First-principles data

Ca5ZnO6 (space group C2/m); DFT-HSE06; calculated widest DOS gap near the Fermi level E_F: 5.133 eV; calculated electronic gap between occupied and empty levels: 5.133 eV
trigonal Ba5Ta4O15 (space group P-3m1, trigonal); optB86b-vdW; calculated widest DOS gap near the Fermi level E_F: 3.185 eV; calculated electronic gap between occupied and empty levels: 3.185 eV [observed: band gap = 4.06 eV (undoped)]
Ga5P4Sb (space group R3m); DFT-r2SCAN; calculated widest DOS gap near the Fermi level E_F: 0.206 eV; calculated electronic gap between occupied and empty levels: 0.206 eV
chalcopyrite zinc silicon arsenide (space group I-42d, tetragonal); DFT-HSE06; calculated widest DOS gap near the Fermi level E_F: 1.826 eV; calculated electronic gap between occupied and empty levels: 1.826 eV [observed: band gap = 1.74 eV (chalcopyrite, 298 K, pseudodirect)]
wolframite-type nickel molybdate (space group P2/c, monoclinic), Se_Mo defect, 1 in 4; r2SCAN+rVV10 (remark: not the ground state); calculated widest DOS gap near the Fermi level E_F: 1.258 eV; calculated electronic gap between occupied and empty levels: 1.258 eV [observed: undoped NiMoO4 (P2/c): band gap = 1.7 eV (polycrystal, 295 K, optical reflectance edge)]
tetragonal BeZnS2 (space group P-4m2, tetragonal), Te_S defect, 1 in 16; HLE16; calculated widest DOS gap near the Fermi level E_F: 3.961 eV; calculated electronic gap between occupied and empty levels: 3.961 eV
monoclinic Na2Te3Mo3O16 (space group C2, monoclinic); MN15; calculated widest DOS gap near the Fermi level E_F: 5.745 eV; calculated electronic gap between occupied and empty levels: 5.745 eV [observed: band gap = 2.95 eV]
SrBi2SnO6 (space group R3), In substituting for Sn, 1 in 4; DFT-HSE06; calculated widest DOS gap near the Fermi level E_F: 3.528 eV; calculated electronic gap between occupied and empty levels: 0.000 eV
monoclinic ordered In0.75Al0.25P0.625Sb0.375 (space group Pm, monoclinic), V_In^{×} defect (site 6 of 6), 32-atom cell; r2SCAN+D3(BJ)-ATM (remark: doubtful: the moment doesn't fit the electron count, so bands are partly filled on this k-mesh); calculated widest DOS gap near the Fermi level E_F: 0.292 eV; calculated electronic gap between occupied and empty levels: 0.000 eV
trigonal GaAl5As2Sb4 (space group P3m1, trigonal), V_Ga^{×} defect, 48-atom cell; DFT-HSE06; calculated widest DOS gap near the Fermi level E_F: 0.355 eV; calculated electronic gap between occupied and empty levels: 0.000 eV
monoclinic KLuW (space group C2/c, monoclinic), V_O^{×} defect (site 4 of 4), 24-atom cell; DFT-HSE06; calculated widest DOS gap near the Fermi level E_F: 3.380 eV; calculated electronic gap between occupied and empty levels: 1.417 eV
wurtz-stannite AgCd2GaS4, Pt_Ag defect, 1 in 4; DFT-HSE06; calculated widest DOS gap near the Fermi level E_F: 1.349 eV; calculated electronic gap between occupied and empty levels: 1.349 eV; total magnetization of the cell: 1 μ_B; highest spin moment of any atom: 0.551 μ_B [observed: undoped AgCd2GaS4 (Pmn21): band gap = 2.28 eV (single crystal, 297 K, optical absorption edge)]
monoclinic ordered Cd0.625Zn0.375Se (space group Cm, monoclinic); DFT-HSE06; calculated widest DOS gap near the Fermi level E_F: 1.688 eV; calculated electronic gap between occupied and empty levels: 1.688 eV
rhombohedral silver aluminum disulfide (space group R-3m, rhombohedral), Cu_Ag defect, 25% Cu; DFT-HSE06; calculated widest DOS gap near the Fermi level E_F: 2.635 eV; calculated electronic gap between occupied and empty levels: 2.635 eV [observed: AgAlS2 (I-42d): band gap = 3.19 eV (the energy of the direct band-edge exciton, at 300 K, by thermoreflectance spectroscopy, on a single crystal)]
monoclinic CuFeI4 (space group C2, monoclinic); HISS; calculated widest DOS gap near the Fermi level E_F: 2.138 eV; calculated electronic gap between occupied and empty levels: 2.138 eV; highest spin moment of any atom: 3.938 μ_B
monoclinic Cd3SeTe2 (space group Cm, monoclinic); r2SCAN+rVV10; calculated widest DOS gap near the Fermi level E_F: 0.993 eV; calculated electronic gap between occupied and empty levels: 0.993 eV
rhombohedral CdIn4P4S (space group R3m, rhombohedral), Al_In defect (site 4 of 4), 1 in 16; GW (G0W0 from PBE); calculated widest DOS gap near the Fermi level E_F: 1.153 eV; calculated electronic gap between occupied and empty levels: 1.153 eV
tetragonal ordered Ge0.2Si0.8 (space group I4_1/a, tetragonal), Sb_Ge defect, 1 in 8; DFT-HSE06 (remark: doubtful: the k-mesh, or the interpolation on it, may be too coarse); calculated widest DOS gap near the Fermi level E_F: 1.074 eV [observed: Ge0.2Si0.8 (alloy, amorphous): optical gap = 1.62 eV (film, hydrogenated (a-Si1-xGex:H), glow discharge)]
monoclinic BaH2I2O7 (space group C2/c, monoclinic), Br_O defect (site 4 of 4), 1 in 14; DFT-HSE06 (remark: doubtful: a missing or small moment may come from starting with too little spin, or none); calculated widest DOS gap near the Fermi level E_F: 2.373 eV; calculated electronic gap between occupied and empty levels: 0.000 eV; total magnetization of the cell: 0.000 μ_B; highest spin moment of any atom: 0.000 μ_B
reidite (ZrSiO4) (space group I41/a); HSE12s; calculated widest DOS gap near the Fermi level E_F: 6.438 eV; calculated electronic gap between occupied and empty levels: 6.438 eV [observed: ZrSiO4 (I41/amd): band gap = 7.1 eV (estimate from synchrotron-excited luminescence spectra)]
Ba2SrSb2 (space group P-3m1); HSE12s; calculated widest DOS gap near the Fermi level E_F: 0.712 eV; calculated electronic gap between occupied and empty levels: 0.712 eV
zircon-type LuVO4 (space group I41/amd), Nb substituting for Lu, 1 in 6; DFT-PBEsol; calculated widest DOS gap near the Fermi level E_F: 2.683 eV; calculated electronic gap between occupied and empty levels: 0.059 eV [observed: undoped LuVO4 (I41/amd): band gap = 3.8 eV (single crystal)]
rhombohedral LaScBi2O6 (space group R3, rhombohedral), N_O defect (site 2 of 2), 1 in 24; DFT-HSE06; calculated widest DOS gap near the Fermi level E_F: 2.145 eV; calculated electronic gap between occupied and empty levels: 2.145 eV; total magnetization of the cell: 1 μ_B; highest spin moment of any atom: 0.653 μ_B
H3OBr, neutral H vacancy in a sheet, 35-atom cell; DFT-HSE06; calculated widest DOS gap near the Fermi level E_F: 3.964 eV; calculated electronic gap between occupied and empty levels: 1.985 eV; total magnetization of the cell: 1 μ_B; highest spin moment of any atom: 0.448 μ_B